BaCdCu2Zn (F222) was studied in DFT (r2SCAN), where its volume equals 21.7 Å³/atom.
Within PET-MAD-S 1.6 (machine-learned potential), Ag5In (P-6m2) is found to have a volume of 18.4 Å³/atom.
Ga1 N2 Zn1 (No. 115) was studied in BEEF-vdW, where its volume equals 12.2 Å³/atom.
Within rVV10, VSe2 (vanadium diselenide) (No. 160) is found to have a volume of 20.9 Å³/atom.
Within EAM (force field), TiPt4Al (Cmmm) (remark: doubtful: it relaxed to a cell whose proportions differ from the given one's by over 8%) is found to have a volume of 15.5 Å³/atom.
Within SevenNet-l3i5 (machine-learned potential), Cu2 Hf2 Pd1 (No. 139) is found to have a volume of 16.5 Å³/atom.
Within PET-OMAD-S (machine-learned potential), Os1 Sb4 Si4 (No. 1) is found to have a volume of 22.6 Å³/atom.
Within MACE-MPA-0 (machine-learned potential), Br2 Li1 Rb1 (No. 71) (uniaxial strain ∥ [100]: +0.75%) is found to have a volume of 33.4 Å³/atom. Experimentally, unstrained Br2 Li1 Rb1 (Cmcm) has a volume of 31.56 Å³/atom (diffraction).
Within B3PW91, HgTe (mercury telluride) (No. 216) (uniaxial strain ∥ [110]: -1%) is found to have a volume of 35.7 Å³/atom. In experiments on unstrained HgTe (F-43m), the volume is 34.01 Å³/atom (diffraction).
C3 Ti2 Zr1 (No. 71) was studied in rMS-RPBEl, where its volume equals 11.2 Å³/atom.
Ag5 Cu1 La4 Pt2 (No. 42) was studied in PET-OMat-S (machine-learned potential), where its volume equals 24.1 Å³/atom.
Ga1 Pt1 Ta1 (No. 194) was studied in DFT-PBEsol, where its volume equals 15.5 Å³/atom.
Within SOGGA, Al1 Cu1 Ni1 (No. 74) is found to have a volume of 12.3 Å³/atom.
Ta2AsP3 (P1) was studied in DFT (LDA), where its volume equals 15.8 Å³/atom.
Bi2 Ca1 O6 (No. 162) (-1% biaxial strain parallel to (0001)) was studied in DFT (r2SCAN), where its volume equals 14.6 Å³/atom.
As2 Ba1 Sb2 Sr3 Zn2 (No. 6) was studied in DFT-PBEsol, where its volume equals 30.8 Å³/atom.